Computed values

Compound, Symmetry, Case, Method, Remark, Result, observed
RuWV, -, "film with its surfaces parallel to the (100) planes, thickness t ≈ 8 Å", PBEsol, -, density of states within about 0.2 eV of the Fermi level 0.990 states/eV per atom, -
orthorhombic InBiS3, Pnma, "substitutional As impurity at the Bi site (As_Bi), 1 out of 8", r2SCAN, -, calculated widest gap near the Fermi level 1.800 eV; calculated gap between filled and empty levels 1.800 eV, "InBiS3 (Pnma): band gap 1.3 eV (film, 500 nm, optical absorption)"
RbHg2InTe4, I222, "(010) surface, 8.8 Å film", HSE06, -, mean distance to the nearest neighbour 2.813 Å; distance between the film's outermost nuclei 7.910 Å; shortest distance between two atoms 2.638 Å, -
tetragonal AlGa4P4As, I-4m2, -, HSE06, -, volume 20.9 Å³ per atom, -
ZrCo2As2, P4/nmm, -, r2SCAN, -, calculated band gap 0.00 eV, -
WSTe, Pm, "sheet, 2 layers", mTASK, -, mean electron effective mass 0.40 electron masses, -
orthorhombic Al12CoFe, Amm2, -, r2SCAN, -, density of states within about 0.4 eV of the Fermi level 0.353 states/eV per atom, -
tetragonal Ru6NbTa, P4/mmm, -, revTPSS, doubtful: it includes the strain energy of another functional's geometry, energy of mixing from NbRu3 and TaRu3 in the Pm-3m structure -0.822 meV/atom, -
tetragonal Cu2Sr5O8, I4/mmm, "neutral B at an interstitial site (B_i), 45-site supercell", r2SCAN+D3(BJ)-ATM, "doubtful: the moment doesn't fit the electron count, so bands are partly filled on this k-mesh", net spin moment of the cell 0.778 μB; largest spin moment on one atom 0.206 μB, -
cubic Cu3AsS4, P-43m, "substitutional Si impurity at the S site (Si_S), 1 out of 16", HSE06, "doubtful: the average over energy may be far from the value at the Fermi level itself, and can even change the other way", density of states within about 0.4 eV of the Fermi level 0.194 states/eV per atom, -
Pt, I4/mmm, "Rh substituting for Pt, 1 in 32", r2SCAN, -, substitution energy 0.10 eV, -
Zr2ZnC, Cmcm, -, r2SCAN, -, formation energy -0.72 eV per atom, -
GeSe, -, sheet, r2SCAN, doubtful, ionization potential 5.93 eV, -
tetragonal GaPdZr2, P4/mmm, -, r2SCAN, -, density of states within about 0.4 eV of the Fermi level 0.734 states/eV per atom, -
tetragonal Ga2PdPtCa, P4/nmm, -, HISS, -, density of states within about 0.2 eV of the Fermi level 0.342 states/eV per atom, -
hexagonal Au3Pt2Ba, P6/mmm, -, r2SCAN+SOC, doubtful, density of states within about 0.4 eV of the Fermi level 0.401 states/eV per atom, -
hexagonal In2MnZr6, P-62m, "neutral Mn antisite on the In site (Mn_In), 27-atom cell, μ_i = μ_i(pure element)", HSE06, doubtful: it includes the strain energy of another functional's geometry, formation energy 3.66 eV, -
monoclinic AuRh2Mg8, C2/m, -, r2SCAN, -, shortest distance between two atoms 2.651 Å, -
rhombohedral Ru4Zr3Sc, R-3m, -, MACE-MPA-0 (machine-learned potential), -, formation energy -0.67 eV per atom, -
Zn4SSe3, I-42m, "P substituting for Se (site 2 of 2), 1 in 12", PET-OMat-S+D3(BJ) (machine-learned potential), -, substitution energy 1.55 eV, -
tetragonal IrRuLa2P2O2, P-4m2, "neutral O vacancy (V_O) (site 2 of 2), 32-atom cell, μ_i = μ_i(pure element)", HSE06, doubtful: it includes the strain energy of another functional's geometry, formation energy 5.58 eV, -
AuAg2SiSe4, I-42m, -, PET-MAD-S 1.6 (machine-learned potential), -, elastic constant C44 15.60 GPa; Poisson's ratio (Hill average) 0.401; longitudinal speed of sound in a polycrystal 3.298 km/s; transverse speed of sound in a polycrystal 1.339 km/s; elastic Debye temperature 154.7 K, -
orthorhombic AlAu2 (010) surface, Cmc21, 8.9 Å thick film, r2SCAN, -, surface energy 1.19 J/m², -
monoclinic Co5FeMn2B4, Cm, -, r2SCAN, -, density of states within about 0.4 eV of the Fermi level 0.495 states/eV per atom; spin polarisation near the Fermi level -33.20 %; largest spin moment on one atom 3.026 μB, -
CsK2Br3, P-3m1, "Cl substituting for Br (next to 6 K), 1 in 12", r2SCAN+rVV10, -, substitution energy -0.24 eV, -
tetragonal CuAg3I4, I-42m, -, HSE06, -, calculated widest gap near the Fermi level 2.400 eV; calculated gap between filled and empty levels 2.400 eV, -
orthorhombic AlPd5Mg2, Pbam, -, PBEsol, -, formation energy -0.75 eV per atom, -
tetragonal LiNaTe (100) surface, P4/nmm, 6.7 Å thick film, PET-OMAD-S (machine-learned potential), -, surface energy 0.44 J/m², -
monoclinic Ta2Se3 (010) surface, P21/m, 8.4 Å thick film, r2SCAN, -, density of states within about 0.2 eV of the Fermi level 0.446 states/eV per atom, -
monoclinic PtMnS2O8, C2/m, -, PET-OMat-S (machine-learned potential), -, volume 13.1 Å³ per atom, -
tetragonal AlAu4Y5 (101) surface, P4/mmm, 7.0 Å thick film, HSE06, doubtful: it includes the strain energy of another functional's geometry, surface energy 1.30 J/m², -
orthorhombic Cu4Ag3Pt, Pmm2, "substitutional Pd impurity at the Cu site (Pd_Cu) (site 1 of 4), 12.5% Pd substitution", r2SCAN, -, density of states within about 0.4 eV of the Fermi level 0.309 states/eV per atom, -